GaAlNP (space group R3m) | DFT (LDA) | compression modulus: 114 GPa
dolomite-type MgCdC₂O₆ (space group R3̄), Mg-site Li (Li_{Mg}), 1-in-4 replacement | DFT-PBEsol | M_tot per cell: 0.999 μB | largest local spin magnetic moment μ_spin: 0.054 μB
antimony selenide bromide (SbSeBr) (space group Pnma), neutral missing Sb atom (v_{Sb}), 24-site supercell | PBE+D3(BJ) | average outward breathing displacement of the defect's nearest neighbours: -0.323 angstrom | maximum displacement of a host atom from its unrelaxed position: 1.941 angstrom
SnBiSbTe₄ (space group R3m), 2D sheet, 2-layer | rev-vdW-DF2 (remark: doubtful) | ionisation energy: 4.97 eV
NiPS3 (space group C2/m), sheet, 2 layers | DFT (LDA) (remark: not the ground state) | magnetization M: 0.00 μ_B/atom
cubic lithium sulphide, neutral H in an interstitial position (Hᵢ), 48-site supercell | DFT-r2SCAN (remark: doubtful: differences from other cells or methods may come from unequal k-meshes, smearings or other settings) | largest local spin magnetic moment μ_spin: 0.601 μB
CaPbMo₂O₈ (space group I4̄), Mo-site vanadium (site 1 of 2), 1-in-4 replacement | AM05 (remark: doubtful: it includes the strain energy of another functional's geometry) | substitution energy E_sub: 0.70 eV
MgCd₃Zn₄O₈ (space group P3m1), neutral missing O atom (v_{O}) (site 7 of 8), 48-atom supercell, elemental reference states | DFT-PBE | formation energy E_f: 4.42 eV
SnPb₂CGe₂ (space group P3m1), neutral missing Sn atom (v_{Sn}), 24-site supercell | DFT-PBE | DOS near E_F (about ±0.4 eV): 0.377 states/eV per atom
CsTlClI(110) surface (space group P4mm), 6.8 Å slab | HSE06@PBE | theoretical min. direct gap: 4.105 eV
Mn₂NH (space group R3̄m), neutral missing H atom (v_{H}), 28-atom supercell, elemental reference states | DFT-PBEsol (remark: doubtful: it includes the strain energy of another functional's geometry) | formation energy E_f: 0.42 eV
Ge₃Si(112̄0) surface (space group R3m), hydrogen-terminated film, 12.0 Å thick | HSE06@PBE | electron affinity: 3.34 eV
ZnSn₂O₅(001) surface (space group Cmcm), 15.6 Å slab | DFT-PBE | ionisation energy: 6.49 eV
SnGeO₄(110) surface (space group I4₁md), 7.0 Å slab | PBE+D3 | electron affinity: 6.29 eV
WMn2Sn (space group Fm-3m), (110) surface, 8.6 Å film | DFT-r2SCAN (remark: doubtful: it includes the strain energy of another functional's geometry) | E_surf: 2.26 J m⁻²
CdHg₂Zn₃Se₆(010) surface (space group Cm), 12.7 Å slab | PBEsol+D3 | electron affinity: 4.74 eV
SnGe2Se3 (space group Cm), (010) surface, 6.0 Å film | DFT-PBEsol | E_surf: 0.41 J m⁻²
K₂ClI (space group P4/mmm) | DFT-PBE | theoretical energy gap: 4.21 eV
wurtzite tin monocarbide(112̄0) surface, hydrogen-terminated film, 10.7 Å thick | HSE06@PBE | theoretical energy gap: 2.77 eV
InGaAl₂P₄(112̄0) surface (space group R3m), 9.8 Å slab | PET-OMAD-S (machine-learned potential) | E_surf: 0.85 J m⁻²
GeSSe (space group P3m1), 2D sheet, 2-layer | r²SCAN+D3(BJ) (remark: doubtful) | ionisation energy: 6.30 eV
TlBi (space group F-43m), (110) surface, 14.5 Å film | PBEsol+D3 (remark: doubtful: the cells may differ in a second way, such as a distortion that only some of them made, so their differences needn't come from the stated change) | DOS near E_F (about ±0.2 eV): 0.179 states/eV per atom
SnGeSe₄ (space group P2/m), 2D sheet, 1L nanosheet | rev-vdW-DF2 | ionisation energy: 5.94 eV
zinc-blende ZnS(110) surface (space group F4̄3m), 3.8 Å slab | PBE0@PBE | electron affinity: 2.55 eV; vs experiment: electron affinity = 3.8 eV ((110) face, photoemission ionisation energy minus band gap)